[PBEsol] PbZnSeTe (R3m, no. 160): volume = 25 Å³/atom
[PBE] MoGeSi (I4mm, no. 107), -1% biaxial strain in the (001) plane: volume = 14 Å³/atom
[PBE] TaNi3 (Pmmn), -2.4% uniaxial strain along [010]: volume = 12 Å³/atom; vs lab value: unstrained TaNi3 (Pmmn): volume 12.34 Å³/atom (diffraction)
[PBE+D3(BJ)] HfSn2S3Se3 (P3m1, no. 156): volume = 24 Å³/atom
[r²SCAN] BiOF (Fddd): volume = 16 Å³/atom; vs lab value: BiOF (P4/nmm): volume 14.66 Å³/atom (diffraction)
[SevenNet-l3i5 (machine-learned potential)] CoNiCu (Imm2, no. 44), +3% biaxial strain in the (100) plane: volume = 11 Å³/atom
[RPBE+SOC] Mg2Bi (P6/mmm): volume = 28 Å³/atom
[PET-MAD-S 1.6 (machine-learned potential)] Mg2AsTe2 (P6_3/mmc, no. 194), at 3 GPa (remark: doubtful: it relaxed to a cell whose proportions differ from the given one's by over 8%): volume = 24 Å³/atom
[PBE] alpha-Ti2O3: volume = 11 Å³/atom; vs lab value: volume 10.53 Å³/atom (diffraction)
[MACE-MPA-0 (machine-learned potential)] RbCdScN2 (P-4m2, no. 115): volume = 22 Å³/atom
[MACE-MPA-0 (machine-learned potential)] HfGeSi2O8 (P3m1, no. 156): volume = 21 Å³/atom
[LDA] Si4GeCSn2 (Cm, no. 8), -0.75% biaxial strain in the (001) plane: volume = 20 Å³/atom